| Crystal | Space group | System | measured | Functional | Remark | Result |
|---|---|---|---|---|---|---|
| rock-salt sodium fluoride | - | (001) biaxial strain, ε∥ = +1.6%, ε⊥ = 0 | unstrained NaF (Fm-3m): highest zone-centre phonon = 250.5 cm⁻¹ | PBEsol | without LO-TO splitting | highest phonon wavenumber at q = 0 (without LO–TO splitting) 249 cm-1 |
| Hf3N4 | Pnma | - | Hf3N4 (I-43d): band gap = 1.8 eV (at an unstated temperature, by x-ray absorption and emission) | r2SCAN | - | computed minimum vertical band gap 1.371 eV |
| Sc5In3 | I4/mmm | - | - | PBEsol | - | computed band gap 0.00 eV |
| Zr2Al3 | Cmcm | - | Zr2Al3 (orthorhombic Zr2Al3 type (oF40), Fdd2): formation enthalpy = -298 kJ/mol (298 K, solution calorimetry in liquid Al) | PET-MAD-S 1.6 (machine-learned potential) | - | E_form -0.51 eV per atom |
| Cl5Rb2SeV | I4mm | - | - | HSE06 | - | optical absorption threshold at 10 per micron 2.506 eV; reflectance at 589 nm 16.62 %; optical constant n at 589 nm 2.377; imaginary refractive index (589 nm) 0.009; optical constant n at 193 nm 1.894; imaginary refractive index (193 nm) 0.230 |
| RuTa7 | I4/mmm | - | - | PET-OMat-S (machine-learned potential) | - | E_form -0.13 eV per atom |
| Al2Co3Ga2 | R-3m | - | - | PBEsol | - | E_form -0.43 eV per atom |
| NiCu | C2 | - | - | rSCAN | doubtful | spin polarization near the Fermi level -54.28 % |
| Co4Ga2MgW | P4/mmm | - | - | PBEsol | - | E_form -0.17 eV per atom |
| indium monoselenide | C2/m | - | InSe (phase not stated): electron mass = 0.143 m_e | TASK | - | CBM effective mass 0.27 m_e |
| ordered AlAs0.75Sb0.25 | R3m | +2% [0001] uniaxial strain | - | HSE06 | - | average lateral strain -0.389 % |
| Fe3InSn2 | P6/mmm | - | - | PBEsol+DMFT | not the ground state | maximum PM-phase persistent d-shell moment 1.515 Bohr magnetons; max. instantaneous d moment 2.157 Bohr magnetons; m*/m_band 3.856 |
| full-Heusler HfNi2Sn | Fm-3m | - | - | r2SCAN | - | electronic DOS in a window of about ±0.2 eV centered on the Fermi energy 0.494 states/eV per atom; mean Fermi speed 4.196 10⁵ m/s; arithmetic mean of the Voigt and Reuss shear moduli 56.95 GPa; Hill-averaged Young's modulus 153.6 GPa; stiffness matrix element C11 212.5 GPa; stiffness matrix element C12 147.7 GPa |
| As7BiTe12 | Pm | - | - | HSE06+D3(BJ) | doubtful: it includes the strain energy of another functional's geometry | E_form 0.06 eV per atom |
| BaH4O4P2 | Ccce | -1% [001] uniaxial strain | - | rev-vdW-DF2 | - | mh* (harmonic average over directions) 1.510 m_e; energy relative to the unstrained structure 0.259 meV per atom; uniaxial stress (tension positive) -0.449 GPa |
| LaNiSb2 | P4/nmm | - | - | LDA | doubtful: it includes the strain energy of another functional's geometry | E_form -0.79 eV per atom |
| SnTe4Zn2 | I-42m | - | - | LDA | - | E_form -0.17 eV per atom |
| Sb2SnTe4 | R-3m | +1.5% [1-100] uniaxial strain | - | evGW0@r2SCAN | doubtful | computed band gap 0.36 eV |
| SnGeSi6 | C2 | C2 order | - | GFN1-xTB (tight binding) | - | ΔE vs. I-4 order 25.85 meV per atom |
| C5MoSn4 | P3m1 | - | - | optB88-vdW | - | E_form 0.84 eV per atom |
| ordered CdS0.8Se0.2 | I4/m | -2% [001] uniaxial strain | - | PBEsol | - | reflectance at 589 nm 32.18 %; optical constant n at 589 nm 3.610; imaginary refractive index (589 nm) 0.195; optical constant n at 193 nm 1.426; imaginary refractive index (193 nm) 2.018 |
| C2Cr2N3Ti3 | I4mm | - | - | r2SCAN | - | density 5.479 g cm⁻³; mean NN distance 2.076 Å; length of lattice vector a 2.999 Å; unit-cell parameter c 21.14 Å; mean bond length between the Ti site and its 6 nearest neighbours 2.122 Å |
| LaCoGe3 | I4mm | +2% biaxial strain in the (001) plane, other dimensions held | - | PET-OMat-S (machine-learned potential) | - | energy relative to the unstrained structure 10.03 meV per atom; average in-plane normal stress (+ tensile, − compressive) 4.016 GPa |
| ordered Cd0.2Zn0.8O | I4/mmm | - | - | SevenNet-0 (machine-learned potential) | - | stiffness matrix element C44 54.53 GPa; νH 0.376; polycrystalline longitudinal elastic wave velocity vl 5.765 km/s; polycrystalline shear wave velocity 2.568 km/s; Debye temperature ΘD from the average sound velocity 387.8 K |
| Sr3Rh7Cu2 | R-3m | at 2.5 GPa | - | HSE12s | - | atomic volume 17.3 A^3/atom |
| Ba3In2O6 | I4/mmm | (001) biaxial strain, ε∥ = -2.4%, ε⊥ = 0 | - | HSE06 | - | optical constant n at 589 nm 2.016; imaginary refractive index (589 nm) 0.000; optical constant n at 193 nm 2.247; imaginary refractive index (193 nm) 0.344 |
| Cd3SSeTe | Imm2 | - | - | TASK | - | electronic DOS in a window of about ±0.2 eV centered on the Fermi energy 0.064 states/eV per atom |
| BiHgNaSr | F-43m | - | - | PBEsol | - | atomic volume 29.5 A^3/atom |
| Ba4O3 | R-3m | - | - | SCAN+rVV10 | doubtful: it includes the strain energy of another functional's geometry | E_form -2.43 eV per atom |
| Ag2CdGeTe4 | I-42m | -4.5% [100] uniaxial strain | - | r2SCAN | - | atomic volume 32.0 A^3/atom |
| Ni9GeSb2 | P4/mmm | -3% uniaxial strain along [001] | - | HSE06 | - | atomic volume 11.9 A^3/atom |
| chlorine | Cmce | - | - | LDA | - | computed band gap 2.15 eV |